Within HSE06@PBE, the (11-20) surface of NaBiTe2 [R-3m] (9.0 Å film) is found to have a CBM depth below vacuum of 3.51 eV.

A Br_{S} center (next to 3 Ta) in MoTaS4 [No. 187] (1/16 substitution) was studied in PBE+D3(BJ), where its unit cell dimension a equals 3.232 Å, its unit-cell parameter c equals 12.16 Å, its average distance from the dopant site to its 3 nearest neighbors equals 2.656 Å and its change in average atomic volume equals 1.484 %.

Within PBEsol0, Hg2CdZnS4 [No. 111] is found to have a computed bandgap of 1.86 eV.

A C_{N} center (next to 3 Si) in ordered Ge1.5Si1.5N4 [No. 146] (1/16 substitution) was studied in PW91 (remark: doubtful: it includes the strain energy of another functional's geometry), where its substitutional energy equals 2.83 eV.

Within DFT-PBEsol, the (11-20) surface of CdHgSeTe [R3m] (4.5 Å film) is found to have a surface energy σ of 0.18 J/m^2.

Within PET-OMat-S (machine-learned potential), a neutral V_{Sn} center (site 1 of 6) in ordered Si0.5Sn0.5 [No. 1] (Si-rich case, periodic cell with 24 atoms) is found to have a formation energy of 1.61 eV.

Sn2CdZnAs2P2 [No. 1] was studied in optB88-vdW, where its cell volume per atom equals 26.7 Å³/atom.

ReSnS4 [No. 187] was studied in PBE+rVV10L, where its N(E) within ~0.4 eV of E_F equals 0.344 states/eV per atom.

A (10-10) slab of wurtzite aluminum phosphide [No. 186] (10.0 Å thick film) was studied in DFT-PBEsol, where its mean nearest-neighbor separation equals 2.325 Å, its film thickness measured between the outermost atomic centers equals 8.233 Å and its shortest nearest-neighbor distance equals 2.258 Å.

Within PBE+D3, a freestanding sheet of SnSSe [No. 156] (2-layer) is found to have an ionization potential (IP) of 6.53 eV.

Within PW91, a neutral V_{N} center in TiScN2 [No. 166] (relative to the pure elements, supercell of 28 atoms) (remark: doubtful: it includes the strain energy of another functional's geometry) is found to have a formation energy of 3.84 eV.

Ge2SnSiO8 [No. 1] was studied in SevenNet-0 (machine-learned potential), where its Θ_D (elastic) equals 291.5 K.

A neutral Se-on-W antisite (site 1 of 4) in W4S3Se5 [P3m1] (36-atom cell) was studied in PBE+D3(BJ) (remark: doubtful), where its total magnetization of the cell equals 0.111 μB and its highest spin magnetic moment among all atomic sites equals 0.027 μB.

Within GFN1-xTB (tight binding), ordered Si0.5Ge0.5 [No. 45] is found to have a N(E) within ~0.4 eV of E_F of 0.156 states/eV per atom.

Within DFT-PBE, TiSiC2 [P3m1] (remark: doubtful) is found to have a hole eff. mass (directional harmonic avg.) of 1.660 mₑ.

A (11-20) slab of titanium monosulfide (TiS) [No. 187] (9.7 Å thick film) was studied in DFT-PBE, where its N(E) within ~0.2 eV of E_F equals 0.867 states/eV per atom.

Within DFT-PBE, PtRhO4 [No. 47] is found to have a N(E) within ~0.4 eV of E_F of 0.578 states/eV per atom.

Within DFT-PBE, Cl substituting for Se in Se [P3121] (under -0.8% of biaxial strain in the (0001) plane, 1 in 27) is found to have a unit cell dimension a of 4.029 Å, a unit-cell parameter c of 5.362 Å, an average distance from the dopant site to its 2 nearest neighbors of 2.637 Å and a change in average atomic volume of 1.540 %.

Within DFT-PBEsol, an Au_{Os} center in Cr3Si-type OsMo3 (1/8 substitution) is found to have a unit cell dimension a of 4.950 Å, an average distance from the dopant site to its 12 nearest neighbors of 2.810 Å and a change in average atomic volume of 0.463 %.

A (11-20) slab of ordered Hf0.5Zr0.5N [No. 187] (4.7 Å thick film) was studied in PET-OMAD-S (machine-learned potential), where its surface energy σ equals 2.55 J/m^2.

Within DFT-PBE, HfTeHF [No. 47] is found to have a N(E) within ~0.4 eV of E_F of 0.194 states/eV per atom and a ΔE_mix vs. P4/mmm HfTeF2 and P4/mmm HfTeH2 of -11.11 meV per atom.

Within DFT-PBEsol, a (010) film of Fe2Co (about 8 Å thick ({110} on the underlying cubic axes), with Mn for the outermost Fe) is found to have a net spin moment of 2.30 μB/atom.

Within HSE06@PBE, a (11-20) slab of wurtzite cadmium telluride (11.6 Å thick film) is found to have a computed bandgap of 2.03 eV. Measurements on CdTe (P63mc) find a band gap of 1.47 eV (film, UV-Vis absorption).

In2AlN2As [Cm] was studied in SevenNet-0+D3(BJ) (machine-learned potential), where its bulk modulus K equals 85 GPa.

ordered In0.5Ga0.5Se [No. 160] was studied in DFT (LDA), where its G_H equals 18.40 GPa, its modulus of elasticity (Hill average) equals 46.75 GPa, its C11 equals 82.49 GPa, its C12 equals 25.65 GPa, its C13 equals 17.48 GPa and its C33 equals 40.57 GPa.

A F_{O} center (next to 3 Mg and 3 Zn) in ordered Mg0.75Zn0.25O [No. 11] (1/16 substitution) was studied in SevenNet-l3i5 (machine-learned potential), where its substitutional energy equals 0.85 eV.

Within PET-OMat-S (machine-learned potential), Co2Rh [No. 156] is found to have a G_H of 104.2 GPa, a modulus of elasticity (Hill average) of 260.0 GPa, a C11 of 328.4 GPa, a C12 of 103.9 GPa, a C13 of 84.25 GPa and a C33 of 344.6 GPa.

Within HSE03, Rh3LiNa2O6 [No. 12] is found to have a computed max. energy gap near E_F of 3.021 eV and a computed E_gap (HOMO-LUMO) of 3.021 eV.

Within PBE+D3, a neutral Si vacancy in willemite-II Si3N4 [I-43d] (28-atom cell) is found to have a computed max. energy gap near E_F of 3.283 eV and a computed E_gap (HOMO-LUMO) of 0.000 eV. As measured, undoped Si3N4 (amorphous) has a band gap of 5.0 eV (stoichiometric).

The (11-20) surface of AgAl [R-3m] (13.3 Å film) was studied in DFT (LDA), where its surface energy σ equals 1.11 J/m^2.

A (001) slab of rutile-type iridium oxide (8.0 Å thick film) was studied in DFT-PBE, where its computed bandgap equals 0.00 eV. When bulk IrO2 (rutile, P42/mnm) is measured, the band gap is 0 eV (metallic, no gap).

Within DFT-PBE, a (11-20) slab of ordered InAs0.5Sb0.5 [No. 156] (4.5 Å thick film) is found to have a computed bandgap of 1.56 eV. When InAs0.5Sb0.5 (alloy, zinc blende, F-43m) is measured, the band gap is 0.11 eV (film, 5 K, magneto-infrared transmission).